First-principles data

Q: What does r2SCAN meta-GGA give for Cs2Te (cesium telluride) (space group Fm-3m)?
A: The density ρ is 3.63 g/cc and the cohesive energy (E_coh) is 2.45 eV atom⁻¹.
When Cs2Te (Pnma) is measured, the density is 4.3 g/cm³ (pycnometric).

Q: What does r2SCAN meta-GGA give for LuFe2Si2 (space group I4/mmm) (non-spin-polarized)?
A: The density ρ is 8.01 g/cc, the cohesive energy (E_coh) is 5.07 eV atom⁻¹ and the density of states at the Fermi level is 0.74 per eV per atom.

Task: estimate the HSEsol result for Ag2TeSeS2 (space group Cc).
Answer: atomic volume 23 Å³/atom

Task: estimate the r2SCAN meta-GGA result for Ca2(OH)4·3H2O (space group C2).
Answer: enthalpy of formation -1.5 eV atom⁻¹

Q: What does DFT (PBE) give for CrOCl (chromium(III) oxychloride) (space group Pmmn)?
A: The density ρ is 3.15 g/cc, the energy relative to the most stable decomposition products is 23 meV/atom and the cohesive energy (E_coh) is 4.49 eV atom⁻¹.
Experiment gives CrOCl (Pmmn) a density of 3.5 g/cm³.

Q: What does r2SCAN meta-GGA give for Sr2Mg2Mn2Ge3 (space group I4mm)?
A: The energy relative to the most stable decomposition products is 40 meV/atom.

Task: estimate the r2SCAN meta-GGA result for YPt2Sn2 (space group P21/m).
Answer: density ρ 10.56 g/cc, cohesive energy (E_coh) 5.27 eV atom⁻¹ and density of states at the Fermi level 0.30 per eV per atom

Task: estimate the DFT (PBE) result for Ag5SbTe4 (space group Cmc2_1).
Answer: atomic volume 28 Å³/atom

Q: What does DFT (PBE) give for Gd2Mo2C3 (space group C2/m)?
A: The atomic volume is 15 Å³/atom.
Experiment gives it a volume of 15.07 Å³/atom (293 K, diffraction).

Task: estimate the r2SCAN meta-GGA result for ZnCl2 (zinc chloride) (space group I4_1/amd).
Answer: density ρ 3.41 g/cc, energy relative to the most stable decomposition products 92 meV/atom and cohesive energy (E_coh) 2.64 eV atom⁻¹
In the lab, ZnCl2 (phase not stated) shows a density of 2.9 g/cm³ (298 K) and a cohesive energy of 188.6 kcal/mol, or 2.726 eV per atom (experimental atomization energy per formula unit).

Q: What does DFT (PBE) give for TbBS3 (space group Pna2_1) (remark: 4f moments left out)?
A: The magnetic moment per atom is 0.0 μB/atom.

Task: estimate the r2SCAN+U+rVV10 result for Tl8Co3Cl14 (space group C2).
Answer: calculated energy band gap 2.8 eV

Task: estimate the r2SCAN meta-GGA result for CsCo2F7 (space group Pbam).
Answer: maximum local magnetic moment 3.02 Bohr magnetons and magnetisation μ0M 0.00 T

Q: What does r2SCAN meta-GGA give for NaPS3 (space group P2_1)?
A: The density ρ is 2.08 g/cc, the energy relative to the most stable decomposition products is 9 meV/atom and the cohesive energy (E_coh) is 3.35 eV atom⁻¹.

Task: estimate the r2SCAN meta-GGA result for Tl3TcO5 (space group P6_3mc).
Answer: atomic volume 20 Å³/atom

Task: estimate the r2SCAN meta-GGA result for PbHg2F4 (space group P4/nmm).
Answer: enthalpy of formation -1.8 eV atom⁻¹